* HfZrN2 [I41/amd], (001) surface, 6.8 Å film: rev-vdW-DF2 WF 2.61 eV
* (110)-oriented Mg₂AgZn surface [Fm3̄m, no. 225], 11.7 Å film: DFT-r2SCAN WF 4.07 eV
* (100)-oriented PtNiSi₂ surface [Pmn2₁, no. 31], 7.0 Å film: DFT-PBE WF 4.82 eV
* (112̄0)-oriented CoNiSi₄ surface [R3̄m, no. 166], 7.6 Å film: DFT (LDA) WF 5.16 eV
* BaFe2S4 [I4/m], (100) surface, 10.9 Å film: DFT-r2SCAN (remark: doubtful) WF 4.55 eV
* (112̄0)-oriented VSiC₂ surface [R3m, no. 160], 7.7 Å film: DFT (LDA) WF 4.61 eV
* (100)-oriented Ru₂CuAl surface [Pmn2₁, no. 31], 4.3 Å film: DFT-PBEsol WF 4.83 eV
* (0001)-oriented In surface [R3̄m, no. 166], 9.8 Å film: DFT-PBE WF 3.98 eV; vs experimental value: In (I4/mmm): work function 4.12 eV
* (112̄0)-oriented ordered Sc₂In₀.₅Ga₀.₅ surface [P6̄m2, no. 187], 9.9 Å film: DFT-PBE WF 3.74 eV
* VSnS₃Se [P2₁/m, no. 11], sheet, 1 layer: PBE+D3(BJ) (remark: doubtful) WF 5.64 eV
* (010)-oriented NbWGeSi₃ surface [Amm2, no. 38], 9.2 Å film: DFT-PBEsol WF 4.29 eV
* (110)-oriented MnNiAs surface [F4̄3m, no. 216], 10.0 Å film: DFT-PBEsol WF 4.53 eV
* hcp Cd [P63/mmc], (0001) surface, 15.9 Å film: DFT-r2SCAN WF 3.95 eV; vs experimental value: Cd (hcp, P63/mmc): work function 4.2 eV
* (010)-oriented C54-TiSi₂ surface, 4.1 Å film: DFT-PBEsol WF 4.46 eV; vs experimental value: TiSi2 (Fddd): work function 3.95 eV
* (110)-oriented W surface, 6.8 Å film: DFT (LDA) WF 5.10 eV; vs experimental value: work function 5.25 eV ((110) face, clean surface)
* (010)-oriented Na₆ZnSn₂ surface [C2/m, no. 12], 8.1 Å film: DFT-PBEsol WF 3.18 eV
* (001)-oriented B1 InN surface, 18.6 Å film: DFT-PBEsol (remark: doubtful) WF 4.33 eV
* Hf2ZrS2Se4, Nb substituting for Hf (next to 1 S and 5 Se) in a sheet, 1 in 6: PW91 WF 5.36 eV
* Ru, (111) film, about 13 Å thick, with Pd for the outermost Ru: DFT (LDA) WF 5.31 eV
* (112̄0)-oriented AuCuSn₂ surface [P312, no. 149], 11.0 Å film: DFT (LDA) WF 4.55 eV
* (111)-oriented L12 MnNi₃ surface [Pm3̄m, no. 221], 4.0 Å film: DFT-PBEsol WF 4.88 eV
* (100)-oriented TiVGeSi₃ surface [C2, no. 5], 6.2 Å film: DFT-PBEsol WF 4.34 eV
* InSbTe₃, neutral Te vacancy defect (next to 2 In and 1 Sb) in a sheet, 20-atom cell: DFT-r2SCAN WF 4.70 eV
* (110)-oriented Mn₂IrGe surface [F4̄3m, no. 216], 4.1 Å film: DFT-r2SCAN WF 4.19 eV